N<sub>3</sub>Sc<sub>2</sub>Y [#11] by PET-OMat-S (machine-learned potential) => incompressibility 174 GPa
Ga<sub>4</sub>Se<sub>3</sub>Te [#156] by SevenNet-0+D3(BJ) (machine-learned potential) => incompressibility 29 GPa
PtNiGeSi [Pmn21] by MACE-MPA-0 (machine-learned potential) => incompressibility 150 GPa
Fe2PtNi [I4/mmm] by PET-OMat-S (machine-learned potential) => incompressibility 81 GPa
Cr<sub>3</sub>Si (trichromium silicide) [#225] by DFT (PBEsol) => incompressibility 233 GPa
PtSi [P63mc] by DFT (PBE) => incompressibility 101 GPa
body-centered cubic vanadium by rev-vdW-DF2 => incompressibility 191 GPa; vs observed: bulk modulus 161.9 GPa (298 K)
CaGa<sub>2</sub>Se<sub>4</sub> (calcium selenogallate) [#82] by DFT (PBE) => incompressibility 22 GPa
GaAs [Pa-3], on the lattice of InAs by PET-OMat-S (machine-learned potential) => incompressibility 17 GPa; vs observed: unstrained GaAs (zincblende, F-43m): bulk modulus 74.8 GPa
PtP<sub>2</sub> (platinum diphosphide) [#205], at the lattice parameters of PtAs<sub>2</sub> by DFT (PBEsol) => incompressibility 85 GPa
rhombohedral cesium germanium trichloride [#160], at the lattice parameters of CsGeBr<sub>3</sub> by DFT (PBEsol) => incompressibility 5 GPa
AlIn<sub>3</sub>PSb<sub>3</sub> [#160], at the lattice parameters of AlIn<sub>3</sub>AsSb<sub>3</sub> by PET-OMat-S+D3(BJ) (machine-learned potential) => incompressibility 43 GPa
HInO [#70] by MACE-MPA-0 (machine-learned potential) => incompressibility 103 GPa
GaN<sub>2</sub>Y [#156] by DFT (PBE) => incompressibility 118 GPa
rock-salt GeC [Fm-3m] by r2SCAN meta-GGA => incompressibility 182 GPa
As<sub>4</sub>GaIn<sub>3</sub> [#215] by revPBE+D3 => incompressibility 54 GPa
Cd<sub>3</sub>MnO<sub>4</sub> [#221] by MACE-MPA-0 (machine-learned potential) => incompressibility 132 GPa
HgTe<sub>2</sub>Zn [#115] by r2SCAN meta-GGA => incompressibility 45 GPa
FeVO4 [Cmmm] by MACE-MPA-0 (machine-learned potential) (remark: not the ground state) => incompressibility 165 GPa; vs observed: FeVO4 (P2/c): bulk modulus 174 GPa (high-pressure powder XRD)
Mo<sub>3</sub>S<sub>8</sub>W [#187] by PET-OMat-S+D3(BJ) (machine-learned potential) => incompressibility 59 GPa
L12 NbZn3 [Pm-3m] by DFT (PBE) => incompressibility 124 GPa
Mo<sub>3</sub>Nb [#223] by MACE-MPA-0 (machine-learned potential) => incompressibility 169 GPa
As<sub>2</sub>Ga<sub>3</sub>InSb<sub>2</sub> [#35] by DFT (PBE) => incompressibility 48 GPa
rock-salt YTe [Fm-3m] by DFT (PBE) => incompressibility 62 GPa; vs observed: bulk modulus 67 GPa (powder, high-pressure energy-dispersive XRD)
BaO<sub>2</sub>SSn [#123] by MACE-MPA-0 (machine-learned potential) => incompressibility 72 GPa
Ba<sub>3</sub>HfO<sub>5</sub> [#140] by SevenNet-0 (machine-learned potential) => incompressibility 57 GPa
CNNbTa [#174] by PET-OMat-S (machine-learned potential) => incompressibility 275 GPa
HfSnS2Se2 [P2/m] by PBE+D3(BJ) => incompressibility 35 GPa
MgCu2-type BaPt<sub>2</sub> by MACE-MPA-0 (machine-learned potential) => incompressibility 95 GPa
InAl4P5 [R3m] by PET-OMAD-S (machine-learned potential) => incompressibility 78 GPa
OsTa<sub>2</sub>W [#225] by DFT (PBE) => incompressibility 273 GPa
MnZn<sub>3</sub> [#221], at the lattice parameters of Ni<sub>3</sub>Mn by DFT (PBEsol) => incompressibility 280 GPa